formula & space group & case & theory & remark & result & expt. \\
\hline
Ba$_{2}$SrHf$_{3}$O$_{9}$ & Cmmm & at p = 20 GPa & PET-MAD-S 1.6 (machine-learned potential) & - & volume 13.0 Å³ per atom & - \\
VMo$_{3}$P$_{4}$ & Pmm2 & uniaxial strain ε = +2% along [001] & DFT-LDA & - & calculated band gap 0.00 eV & - \\
Cu$_{2}$Al$_{3}$ & P-3m1 & under biaxial strain of -1.6% in the (0001) plane & GGA-PBE & - & volume 14.6 Å³ per atom & - \\
CdInS$_{2}$Br & C2/m & - & PET-OMAD-S (machine-learned potential) & - & formation energy -0.69 eV per atom & - \\
Ti$_{2}$HfMoC$_{4}$ & C2/m & uniaxial strain ε = -2.4% along [010] & DFT-LDA & - & calculated band gap 0.00 eV & - \\
VNb$_{2}$CN$_{2}$ & P-3m1 & - & LDA (VWN) & - & density of states within about 0.2 eV of the Fermi level 0.620 states/eV per atom; largest spin moment on one atom 0.000 μB & - \\
vanadium dioxide (VO$_{2}$) & Fm-3m & at p = 6 GPa & r²SCAN & - & volume 8.6 Å³ per atom & VO2 (P21/c) at ambient pressure: volume = 9.84 Å³/atom (diffraction) \\
silicon-XII & - & at p = 7.5 GPa & GGA-PBE & - & lowest optical phonon at the zone centre (negative if imaginary) 109.4 cm⁻¹ & - \\
hexagonal potassium bismuthide & P6$_{3}$/mmc & lattice fixed to that of K$_{3}$Sb & revPBE & without LO-TO splitting & highest zone-center phonon frequency 133 cm⁻¹ & - \\
GaP & R-3m & +1.5% biaxial strain in the (0001) plane, other dimensions held & GGA-PBEsol & - & calculated smallest direct gap 0.987 eV & unstrained GaP (F-43m): smallest direct gap = 2.9 eV (300 K) \\
LaIn3 & Pm-3m & - & PBE+SOC & - & volume 27.5 Å³ per atom & - \\
MgSnGe2N4 & Cm & - & SevenNet-0 (machine-learned potential) & - & formation energy -0.11 eV per atom & - \\
Ga3As2P & I-4m2 & - & PET-OMAD-S+D3(BJ) (machine-learned potential) & - & shear modulus (Hill average) 38.87 GPa; Young's modulus (Hill average) 99.33 GPa; elastic constant C11 136.8 GPa; elastic constant C12 30.25 GPa; elastic constant C13 57.21 GPa; elastic constant C33 107.6 GPa & - \\
In$_{2}$PAs & P-4m2 & under biaxial strain of -1% in the (001) plane & GFN1-xTB (tight binding) & - & volume 27.1 Å³ per atom & - \\
MgZn$_{3}$O$_{4}$ & Pm & applied [001]–[100] shear of +0.75% & PBE0@PBE & - & calculated smallest direct gap 3.848 eV & MgZn3O4 (alloy, P63mc): band gap = 3.83 eV (film, optical absorption) \\
MgAl$_{2}$ & Cmcm & - & GGA-PBE & - & density of states within about 0.2 eV of the Fermi level 0.415 states/eV per atom & - \\